Computed values

- AgCu5 [P-62m, #189]: DFT (PBEsol) (remark: without LO-TO splitting) highest phonon wavenumber at q = 0 (without LO–TO splitting) 241 1/cm
- InSeS [C2/m, #12]: HSE06+D3 bulk elastic modulus 46 GPa
- face-centered cubic Ar, biaxially strained by +1.6% in the (111) plane: PET-OMat-S+D3(BJ) (machine-learned potential) mean atomic volume 39.8 Å³/atom
- Co3Ni [P63/mmc, #194]: AM05 calculated band gap 0.00 eV
- β-PbO2 [P42/mnm], +2% biaxial strain in the (001) plane: SCAN+rVV10 mean atomic volume 14.3 Å³/atom [measured: unstrained PbO2 (P42/mnm): volume = 13.88 Å³/atom (diffraction)]
- Cd7S2Se2Te3 [R3m, #160]: PET-OMat-S+D3(BJ) (machine-learned potential) (remark: without LO-TO splitting) highest phonon wavenumber at q = 0 (without LO–TO splitting) 269 1/cm
- ordered Tl2Se2.5Te0.5 [I4/m, #87], 1.5 GPa: r2SCAN meta-GGA lattice parameter along the a axis 9.593 Å, c-axis lattice parameter 5.896 Å, density 8.201 g/cm^3, mean NN distance 2.899 Å, shortest center-to-vertex distance in the Tl coordination polyhedron 2.958 Å, largest Tl–ligand distance in the first coordination shell 3.133 Å
- CdSe [R3m, #160]: r2SCAN meta-GGA single-crystal elastic constant C33 82.54 GPa, single-crystal elastic constant C44 12.94 GPa, Hill-averaged Poisson ratio 0.368, longitudinal sound velocity vl (polycrystalline) 3.622 km/s, shear sound speed (polycrystalline) 1.656 km/s, θD from the mean sound velocity 181.0 K [measured: CdSe (P63mc): Poisson's ratio = 0.37, longitudinal speed of sound = 3.86 km/s (300 K), Debye temperature = 181.7 K (at 0 K); CdSe (hexagonal, class 6mm, P63mc): transverse speed of sound = 1540 m/s (piezoelectrically stiffened shear mode v4D)]